First-principles data

crystal, symmetry, system, theory, remark, V/N [Å^3/atom], observed
IrCo3Si4, R3, +2% uniaxial strain along [0001], GFN1-xTB (tight binding), -, 12.4, -
Ti4TeO3, "P-6m2, #187", -, PBE, -, 12.3, -
SnSSe, C2/m, -, LDA, -, 23.3, -
orthorhombic Mo2C, -, -, LDA, -, 12.0, -
InFeO3, "R32, #155", -, MACE-MPA-0 (machine-learned potential), not the ground state, 11.9, "InFeO3 (P63/mmc): volume 11.67 Å³/atom (296 K, diffraction)"
Sb2Te3, "Immm, #71", -, PET-MAD-S 1.6 (machine-learned potential), -, 31.9, "Sb2Te3 (R-3m): volume 31.97 Å³/atom (302 K, diffraction)"
FePd, "Pm-3m, #221", -, PBE, not the ground state, 14.2, -
MoSeS, P-6m2, +0.75% biaxial strain in the (0001) plane, PBE+D3(BJ), -, 18.7, -
V6CoCr2O18, "P-1, #2", -, PBE+U, -, 11.4, -
ReSnSe4, "P-6m2, #187", -, optB88-vdW, -, 24.1, -
Bi5Sb3Te12, "Pm, #6", -, PET-OMAD-S (machine-learned potential), -, 32.8, -
ideal β-cristobalite GeO2, -, -, PBE, -, 21.3, GeO2 (P42/mnm): volume 9.21 Å³/atom (diffraction)
high-temperature hexagonal CuCsCl3, "P6_3/mmc, #194", -, PBE, -, 28.2, CuCsCl3 (P6122): volume 26.94 Å³/atom (diffraction)
Zn5CdSTe5, "P3m1, #156", -, PBEsol, -, 27.4, -
AlGaIn2N4, "R3m, #160", -, SevenNet-0+D3(BJ) (machine-learned potential), -, 13.3, -
CdCaO2, "P4/mmm, #123", biaxially strained by +3.6% in the (001) plane, PET-OMAD-S (machine-learned potential), -, 13.9, -
Sr2PbNbO6, P4mm, -, r2SCAN, -, 15.3, -
Sn2CuAuNi4, "R-3m, #166", -, PBEsol, -, 13.5, -
HfTiO4, "Cmmm, #65", biaxially strained by -1.6% in the (001) plane, LDA, -, 10.9, -
Pd4GeSi, C2/m, at 6 GPa, PBEsol, -, 15.1, -
Pt, "Fm-3m, #225", -, PET-OMat-S (machine-learned potential), -, 15.6, volume 15.08 Å³/atom (diffraction)
ZrHfZn2O6, "P4/mmm, #123", -, r2SCAN, -, 13.4, -
L21 SnFeRu2, -, biaxially strained by +2.4% in the (001) plane, SevenNet-l3i5 (machine-learned potential), -, 14.9, unstrained SnFeRu2 (Fm-3m): volume 14.91 Å³/atom (diffraction)
Al3Cu2, "P-3m1, #164", -, r2SCAN, -, 14.5, -